Calculated properties

| formula | symmetry | system | functional | remark | result | measured |
|---|---|---|---|---|---|---|
| monoclinic manganese chloride MnCl₂ | C2/m | Se at the Cl position, 1 out of 24 | DFT (LDA) | - | total spin magnetic moment of the cell 0.997 μ_B; largest on-site spin moment 4.355 μ_B | - |
| alpha-quartz SiO₂ (0001) | - | film 5.5 angstroms in thickness | PBE0@PBE | - | electron affinity (EA) 3.75 eV | SiO2 (amorphous): electron affinity = 0.9 eV (298 K) |
| rhombohedral BiYSSe₂ | R3m | two-dimensional structure, 1L nanosheet | PBE+D3(BJ) | doubtful | electron affinity (EA) 4.22 eV | - |
| orthorhombic nickel aluminum arsenide Ni₂AlAs | Pmn2₁ | at a (001) biaxial strain of -0.8%, indices referred to the ordered structure's axes | DFT-PBE | - | N(E) within ~0.4 eV of EF 0.355 states/eV per atom | - |
| B2 NiMn | Pm-3m | - | MEAM (force field) | - | cell volume per atom 11.7 Å³/atom | volume = 13.23 Å³/atom (diffraction) |
| hexagonal potassium molybdenum selenide KMo₃Se₃ | P6₃/m | Cl at the Se position, 1 out of 12 | DFT-PBEsol | doubtful | substitution energy E_sub 0.70 eV | - |
| tetragonal PdBi₂ | - | - | DFT-r2SCAN | - | calculated E_gap 0.00 eV | band gap = 0 eV (β, a metal, no gap) |
| AuBe5-type Cu₅Lu | - | Fe at the Cu position (16-fold site), 1 out of 20 | DFT-PBEsol | doubtful: it includes the strain energy of another functional's geometry | substitution energy E_sub 1.18 eV | - |